DFT results

Formula & Symmetry & System & Theory & Remark & Result & experiment \\
\hline
PbZn3Te4 (lead zinc telluride) & #156 & - & PBEsol & doubtful: it includes the strain energy of another functional's geometry & formation energy -0.28 eV/atom & - \\
Li3Al2Bi2 & C2/m & -0.8% biaxial strain in the (100) plane & PBEsol & - & longest distance from Bi to its first shell of neighbours 2.972 Å; strain normal to the (100) plane 0.676 % & - \\
GeSi11 & #5 & - & GFN1-xTB (tight binding) & - & hole mass (harmonic mean over directions) 0.289 m_e & - \\
Mg3Cd3Zn2O8 & Pmm2 & - & PBE & - & formation energy -1.67 eV/atom & - \\
PtGe4 (platinum germanide) & #68 & - & optB88-vdW & - & density of states within about 0.2 eV of the Fermi level 0.233 states/eV per atom & - \\
AlB2P3 & #38 & - & LDA & doubtful: it includes the strain energy of another functional's geometry & formation energy 0.15 eV/atom & - \\
ScSr2VO6 & P4/mmm & at 2 GPa & CHGNet 0.3.0 (machine-learned potential) & - & volume 12.6 Å³/atom & - \\
Co3NiSi8 & R-3m & - & MACE-MPA-0 (machine-learned potential) & - & volume 13.1 Å³/atom & - \\
ZrTi6N7 & C2/m & +0.75% biaxial strain in the (001) plane & GFN1-xTB (tight binding) & - & energy relative to the unstrained cell 1.751 meV/atom; mean in-plane stress, positive in tension 2.990 GPa & - \\
FeSi-type CoSi & - & - & PBE & - & lowest optical phonon at the zone centre (negative if imaginary) 196.3 cm⁻¹ & - \\
CdCaO2 & P-4m2 & - & PBEsol & doubtful & lattice constant c 4.744 Å & - \\
ScInAl2N4 & Imma & Imma order with 62% unlike pairs & SevenNet-l3i5 (machine-learned potential) & - & volume 10.5 Å³/atom & - \\
elpasolite YLiCs2Cl6 & #225 & uniaxial [001] strain of -1.6% & HSE06@PBE & - & calculated smallest direct gap 6.533 eV & unstrained YLiCs2Cl6 (Fm-3m): band gap 7.5 eV (estimate from optical spectroscopy) \\
Li2Mg4CoAu intermetallic & #166 & uniaxial [0001] strain of -1.2% & r2SCAN & - & density of states within about 0.2 eV of the Fermi level 0.501 states/eV per atom & - \\
NaBiO2 (sodium bismuth oxide) & #99 & at p = 2.5 GPa & PET-MAD-S 1.6+D3(BJ) (machine-learned potential) & - & volume 14.2 Å³/atom & NaBiO2 (C2/c) at ambient pressure: volume 15.60 Å³/atom (diffraction) \\
ScIn3N4 (scandium indium nitride) & #156 & +1.6% biaxial strain parallel to (0001) & PET-MAD-S 1.6 (machine-learned potential) & - & volume 15.5 Å³/atom & - \\